Calculated properties

Compound & Symmetry & Theory & Remark & Result & experiment \\
\hline
MgSe2Sr & R-3m, rhombohedral & HSE06 & - & calculated least direct gap 3.27 eV; calculated band gap with spin-orbit coupling 3.10 eV & - \\
AgBa2InTe5 & Cmc2_1, orthorhombic & HSE06 & - & calculated least direct gap 0.99 eV; calculated band gap with spin-orbit coupling 0.88 eV; calculated least direct gap with spin-orbit coupling 0.90 eV & - \\
Ti2O(PO4)2·H2O & P2_1, monoclinic & HSE06 & - & calculated least direct gap 4.71 eV; calculated band gap with spin-orbit coupling 4.66 eV & - \\
Cr2NiO24P6V3 & P1, triclinic & HSE06 & - & calculated least direct gap 1.79 eV & - \\
Al2Ba3P4 & C2/c, monoclinic & r2SCAN+rVV10 & - & calculated least direct gap 1.38 eV & - \\
Cl2F2HgK2 & Pbam, orthorhombic & HSE06 & - & calculated least direct gap 3.91 eV; calculated band gap with spin-orbit coupling 3.87 eV; calculated least direct gap with spin-orbit coupling 3.87 eV & - \\
Br8Pb3Sr & R-3m, rhombohedral & HSE06 & - & calculated least direct gap 3.82 eV; calculated band gap with spin-orbit coupling 3.10 eV; calculated least direct gap with spin-orbit coupling 3.28 eV & - \\
Ba2F18Zn7 & P-1, triclinic & HSE06 & - & calculated least direct gap 6.78 eV; calculated band gap with spin-orbit coupling 6.73 eV & - \\
Tl4PbI6 & Pbam & HSE06 & - & calculated least direct gap 2.84 eV; calculated band gap with spin-orbit coupling 2.25 eV; calculated least direct gap with spin-orbit coupling 2.25 eV & band gap 2.35 eV (295 K, optical absorption edge) \\
Pt2SnO6 & C2/m & HSE06 & - & calculated least direct gap 3.51 eV; calculated band gap with spin-orbit coupling 3.29 eV; calculated least direct gap with spin-orbit coupling 3.52 eV & - \\
Ca3Mn5O24Sr5Ti3 & P1, triclinic & HSE06 & - & calculated least direct gap 2.08 eV & - \\
F6MgV & P-1, triclinic & GW (G0W0@r2SCAN) & - & calculated least direct gap 4.09 eV; calculated band gap with spin-orbit coupling 4.03 eV; distance between the two spins' valence tops 3.61 eV; distance between the two spins' conduction bottoms 0.64 eV; quasiparticle weight at valence top 0.72; quasiparticle weight at conduction bottom 0.71 & - \\
RbTl2TcBr8 & P2/m & HSE06 & - & calculated least direct gap 0.46 eV & - \\
GaLi2NaSb2 & Pmc2_1, orthorhombic & HSE06 & - & calculated least direct gap 0.38 eV; calculated band gap with spin-orbit coupling 0.18 eV; calculated least direct gap with spin-orbit coupling 0.18 eV & - \\
Ag2O8PdS2 & P-1, triclinic & HSE06 & - & calculated least direct gap 3.32 eV; calculated band gap with spin-orbit coupling 3.20 eV & - \\
AcO8RbS2 & P-1, triclinic & HSE06 & - & calculated least direct gap 7.79 eV; calculated band gap with spin-orbit coupling 7.77 eV; calculated least direct gap with spin-orbit coupling 7.79 eV & - \\
CsLiS3Zr & Cmcm, orthorhombic & HSE06 & - & calculated least direct gap 2.47 eV; calculated band gap with spin-orbit coupling 2.17 eV & - \\
Cl3Er5O10Se2 & C2/m, monoclinic & r²SCAN & 4f levels left out & calculated least direct gap 4.64 eV & - \\
BaCdO12P4 & P2_1/c, monoclinic & HSE06 & - & calculated least direct gap 6.61 eV; calculated band gap with spin-orbit coupling 6.61 eV & - \\
Bi2IrRhZr2 & Pm, monoclinic & HSE06 & - & calculated least direct gap 1.27 eV; calculated band gap with spin-orbit coupling 1.18 eV; calculated least direct gap with spin-orbit coupling 1.18 eV & - \\
Cd3Cl7Tl & C2/m, monoclinic & HSE06 & - & calculated least direct gap 4.21 eV; calculated band gap with spin-orbit coupling 3.81 eV; calculated least direct gap with spin-orbit coupling 4.14 eV & - \\
C2H7NS & Cc, monoclinic & HSE06 & - & calculated least direct gap 4.91 eV; calculated band gap with spin-orbit coupling 4.86 eV & - \\
LaP6Si2 & Cmc2_1, orthorhombic & r²SCAN & - & calculated least direct gap 1.10 eV & - \\
LaO4Ta & P2/c, monoclinic & HSE06 & - & calculated least direct gap 5.83 eV; calculated band gap with spin-orbit coupling 5.53 eV; calculated least direct gap with spin-orbit coupling 5.80 eV & - \\
HoSm2Te6Tl3 & C2/m, monoclinic & HSE06 & 4f levels left out & calculated least direct gap 1.67 eV; calculated band gap with spin-orbit coupling 0.81 eV; calculated least direct gap with spin-orbit coupling 1.45 eV & - \\
Rb2WO4 & C2/m & HSE06 & - & calculated least direct gap 6.31 eV; calculated band gap with spin-orbit coupling 6.17 eV; calculated least direct gap with spin-orbit coupling 6.31 eV & - \\
InS5Sr2Ti & Cmc2_1, orthorhombic & HSE06 & - & calculated least direct gap 2.52 eV & - \\
CaMnTi(PO4)3 & Cc & HSE06 & - & calculated least direct gap 2.67 eV & - \\
Br4CsMgRb & P2_1/m, monoclinic & r2SCAN+rVV10 & - & calculated least direct gap 4.78 eV & - \\
BiCl3O3Sr3 & Pnma, orthorhombic & HSE06 & - & calculated least direct gap 5.23 eV; calculated band gap with spin-orbit coupling 5.06 eV; calculated least direct gap with spin-orbit coupling 5.07 eV & - \\
MgSn4Te5 & R-3m, rhombohedral & HSE06 & - & calculated least direct gap 0.37 eV; calculated band gap with spin-orbit coupling 0.10 eV; calculated least direct gap with spin-orbit coupling 0.17 eV & - \\
Au5F21Ho2 & P-1, triclinic & HSE06 & 4f levels left out & calculated least direct gap 4.02 eV; calculated band gap with spin-orbit coupling 3.88 eV; calculated least direct gap with spin-orbit coupling 3.88 eV & - \\